Computed values

| Crystal | Symmetry | System | Functional | Remark | Result | experimental value |
|---|---|---|---|---|---|---|
| MnNi5 | P-62m | - | HSE06 | - | near-Fermi-level density of states (DOS, window half-width ≈ 0.2 eV) 0.339 states/eV per atom; electron spin polarization in an energy window around E_F -37.70 %; maximum local spin moment 3.962 μB | - |
| H2MnP2O7 | C2/c | As substituting for P, 1 in 8 | DD-r2SCANH | - | theoretical width of the largest electronic gap close to E_F 7.290 eV; theoretical energy of the lowest unoccupied state relative to the highest occupied state 7.290 eV; total magnetization of the cell 20 μB; maximum local spin moment 4.460 μB | - |
| Y₂OsNiSi₃Ge | Pm, monoclinic | - | PBEsol | - | volume 17 Å³/atom | - |
| SbPS₄ | C222₁, orthorhombic | (110) face, d_slab = 5.4 Å | LDA | - | theoretical VBM–CBM gap 2.1 eV | - |
| SrPt₄B | P6/mmm, hexagonal | - | HSE06 | - | near-Fermi-level density of states (DOS, window half-width ≈ 0.4 eV) 0.376 states/eV per atom | - |
| M-type GdTaO₄ | C2/c, monoclinic | Li_Ta center, 1 out of 4 | HISS | - | theoretical energy of the lowest unoccupied state relative to the highest occupied state 3.487 eV; total magnetization of the cell 24 μB; maximum local spin moment 6.946 μB | - |
| DyOCl | P4/nmm | - | r2SCAN+SOC | - | magnetic moment 1.7 Bohr magnetons per atom | saturation moment per atom 3.067 μB (tetragonal PbFCl-type, single crystal, in a saturating field, along a, 2 K, magnetometry) |
| TiV₂ | I4/mmm, tetragonal | - | PET-MAD-S 1.6 (machine-learned potential) | - | volume 15 Å³/atom | - |
| TaSiC₂ | Cm, monoclinic | - | HSE06 | - | near-Fermi-level density of states (DOS, window half-width ≈ 0.2 eV) 0.264 states/eV per atom | - |
| Cd₆SO₅ | R3, rhombohedral | - | vdW-DF3-opt1 | doubtful: it includes the strain energy of another functional's geometry | ΔE_mix vs. P63mc CdO and P63mc CdS 22.67 meV atom⁻¹ | - |
| Ti2CoAl | I4/mmm | neutral Ti-on-Co antisite, 32-atom cell, from the pure elements | r2SCAN | doubtful: the cells may be in different spin or electronic states, so their differences needn't come from the stated change | E_f 1.5 eV | - |
| RbSO₂H | C2/m, monoclinic | F_O center (site 2 of 3), 1 out of 16 | mBEEF | doubtful: it includes the strain energy of another functional's geometry | ΔE_sub 0.9 eV | - |
| Ti3Hf2C2N3 | C2 | Ge substituting for C (next to 2 Hf and 4 Ti), 1 in 10 | r2SCAN | - | ΔE_sub 4.3 eV | - |
| LaPtSbO6 | P312 | (11-20) surface, 7.9 Å film | r2SCAN+rVV10 | - | conduction band minimum below the vacuum level 5.0 eV | - |
| Mg₃Y₃PdCuGa | P6̄, hexagonal | Cd_Cu center, 16.7% Cd substitution | r2SCAN | - | a 7.539 Å; c-axis length 4.039 Å; average distance from the dopant site to its 6 nearest neighbors 2.828 Å; atomic volume change ΔΩ/Ω_0 1.024 % | - |
| ordered Sn₀.₂₅Si₀.₂₅Ge₀.₅ | Cm, monoclinic | Ge_Si (q = 0) center (site 2 of 4), 32 atoms per supercell, pure elements as reference | LAK | doubtful: it includes the strain energy of another functional's geometry | E_f 0.0 eV | - |
| Sc₄Pd₂AuIn | R3̄m, rhombohedral | (112̄0) face, d_slab = 11.8 Å | WC | - | near-Fermi-level density of states (DOS, window half-width ≈ 0.2 eV) 0.778 states/eV per atom | - |
| MgZr6N | P-1 | neutral Zr vacancy (14-fold site), 24-atom cell, from the pure elements | PET-OMat-S (machine-learned potential) | - | E_f 2.6 eV | - |
| CaMg₂Cu₄ | I4/mmm, tetragonal | - | PBEsol | - | volume 16 Å³/atom | - |
| Fr₂AgBiCl₆ | Fm3̄m, cubic | Zn_Bi center, 1 out of 4 | HSE06 | doubtful: it includes the strain energy of another functional's geometry | ΔE_sub 1.4 eV | - |
| NaSr4Ta3O12 | Im-3m | - | PBEsol | - | ε_∞ (isotropic average) 4.589; n_avg (long-wavelength limit, mean over directions) 2.142; birefringence (n_e − n_o) 0.000 | - |
| Sr2Ag2NiO2Se2 | I4/mmm | (100) surface, 7.9 Å film | HISS | doubtful: it includes the strain energy of another functional's geometry | specific surface energy 0.9 J/m2 | - |
| Cu₂I₃ | Cc, monoclinic | (010) face, d_slab = 18.4 Å | HSE06 | - | near-Fermi-level density of states (DOS, window half-width ≈ 0.2 eV) 0.738 states/eV per atom | - |
| Ca2BiAs | P4/mmm | - | PET-OMat-S (machine-learned potential) | - | stiffness matrix element C11 45.03 GPa; stiffness matrix element C12 71.66 GPa; stiffness matrix element C13 14.28 GPa; stiffness matrix element C33 85.04 GPa; stiffness matrix element C44 6.73 GPa | - |